Simulation summary

CdLiNaO2 (space group P3m1, #156), +1.5% biaxial strain in the (11-20) plane / MACE-MPA-0 (machine-learned potential) / average volume per atom: 13.2 Å^3/atom
NiCuAg3 (space group Cm) / OFR2 / average volume per atom: 14.4 Å^3/atom
NbZr5C2N4 (space group P-6m2, #187) / PET-OMAD-S (machine-learned potential) / average volume per atom: 11.8 Å^3/atom
TiAg2BeSe4 (space group I-4, #82) / GGA-PBEsol / average volume per atom: 22.5 Å^3/atom
SnInLaY (space group F-43m, #216) / PET-OMat-S (machine-learned potential) / average volume per atom: 29.0 Å^3/atom
Al3InAs2Sb2 (space group Pm, #6) / DFT-LDA / average volume per atom: 26.6 Å^3/atom
ordered ZnS0.8Te0.2 (space group P3m1, #156) / GGA-PBEsol / average volume per atom: 20.8 Å^3/atom
Zr4InB2Se (space group P-6m2) / GGA-PBEsol / average volume per atom: 18.1 Å^3/atom
rhombohedral Sb2Te3 (space group R-3m), +1.6% uniaxial strain along [1-100] / r2SCAN+rVV10 / average volume per atom: 33.1 Å^3/atom [lab value: unstrained Sb2Te3 (R-3m): volume 31.97 Å³/atom (302 K, diffraction)]
AlV2C MAX phase (space group P63/mmc, #194), -1.5% biaxial strain in the (11-20) plane / MACE-MPA-0 (machine-learned potential) / average volume per atom: 11.9 Å^3/atom
Sn2GeSiO8 (space group C2/m, #12) / AM05 / average volume per atom: 10.4 Å^3/atom
InP (space group P63/mmc, #194) / HSE / average volume per atom: 20.9 Å^3/atom [lab value: InP (F-43m): volume 25.03 Å³/atom (diffraction)]